Calculated properties

Li (elemental lithium) (space group Fm-3m, No. 225) by MEAM (force field) -> cell volume per atom 21.3 Å^3/atom; vs experimental value: volume 21.35 Å³/atom (diffraction)
Pb1 Se1 Sn1 Te1 (space group R3m, No. 160), under biaxial strain of -1.2% in the (0001) plane by PBE -> cell volume per atom 30.9 Å^3/atom
Ga2 Ge2 Te5 (space group P-3m1, No. 164), under biaxial strain of -1.6% in the (0001) plane by rev-vdW-DF2 -> cell volume per atom 26.7 Å^3/atom
MnSiN2 (space group Pna21), -1% biaxial strain in the (010) plane by PET-OMat-S (machine-learned potential) -> cell volume per atom 11.0 Å^3/atom; vs experimental value: unstrained MnSiN2 (Pna21): volume 10.89 Å³/atom (diffraction)
Co2 Ni1 Pd1 Pt2 (space group C2/m, No. 12), at 1.5 gigapascals by PBE -> cell volume per atom 13.3 Å^3/atom
Co1 Sm2 Sn3 (space group P6/mmm, No. 191) by PBE -> cell volume per atom 25.2 Å^3/atom
Al1 As3 In2 (space group P3m1, No. 156) by PBE -> cell volume per atom 27.4 Å^3/atom
B2 Ni1 Sm1 (space group P4_1, No. 76) by PBE -> cell volume per atom 14.2 Å^3/atom